DFT results

TiNbVBi (I4/mmm, tetragonal); HISS; mean atomic volume 18 Å^3/atom
V3In (Pm-3n); AM05; mean atomic volume 15 Å^3/atom
Ga3Al2PAs4 (R3m, rhombohedral); HSE06; mean atomic volume 22 Å^3/atom
CsCuSe (Cmcm), +2.4% uniaxial strain along [100]; optPBE-vdW; mean atomic volume 38 Å^3/atom
BaPb2F6 (Immm, orthorhombic), at 7.5 gigapascals; PBEsol; mean atomic volume 16 Å^3/atom
MgPo (F-43m, cubic); rSCAN; mean atomic volume 37 Å^3/atom
MgCdZnWO6 (R3, rhombohedral); r²SCAN+D3(BJ)-ATM; mean atomic volume 11 Å^3/atom
La8Se11S (Pm, monoclinic); HSE06; mean atomic volume 28 Å^3/atom
Cu4HgO5 (I4/m, tetragonal); HSE06; mean atomic volume 11 Å^3/atom
Sb2Se3 (R-3c); r2SCAN; mean atomic volume 31 Å^3/atom; vs observed: Sb2Se3 (Pnma): volume = 27.09 Å³/atom (diffraction)
SrCaO2 (P4/mmm, tetragonal), at 2 gigapascals; PET-OMAD-S (machine-learned potential); mean atomic volume 15 Å^3/atom
monoclinic AlGaO3 (C2/m); r2SCAN; mean atomic volume 10 Å^3/atom
BaNiF6 (R-3m, rhombohedral); PBEsol; mean atomic volume 13 Å^3/atom
Hf2N2S (P-3m1), +2.25% uniaxial strain along [0001]; vdW-DF-cx; mean atomic volume 14 Å^3/atom
Cd3Zn3SeTe5 (P3m1, trigonal), at 1.5 gigapascals; SOGGA; mean atomic volume 29 Å^3/atom
CdZnHg2SeTe3 (Cm, monoclinic); r2SCAN; mean atomic volume 32 Å^3/atom
GeTiO4 (Pmc21, orthorhombic); PBEsol (remark: doubtful: two programs disagree under PBEsol); mean atomic volume 13 Å^3/atom
InGaAl2N4 (R-3m), -1% uniaxial strain along [0001]; PET-OMAD-S+D3(BJ) (machine-learned potential); mean atomic volume 9 Å^3/atom
SnGe2Si5 (Pmm2, orthorhombic); GFN1-xTB (tight binding); mean atomic volume 24 Å^3/atom
CaB2SiO6 (R-3, rhombohedral); TM; mean atomic volume 9 Å^3/atom
PoSe2 (C2/m, monoclinic); PET-MAD-S 1.6+D3(BJ) (machine-learned potential); mean atomic volume 30 Å^3/atom
AgMg2GaSe4 (I-42m); r2SCAN; mean atomic volume 26 Å^3/atom
InGa2BAsP3 (Cm); r2SCAN; mean atomic volume 20 Å^3/atom
ScInN2 (Pmmn, orthorhombic); OFR2; mean atomic volume 12 Å^3/atom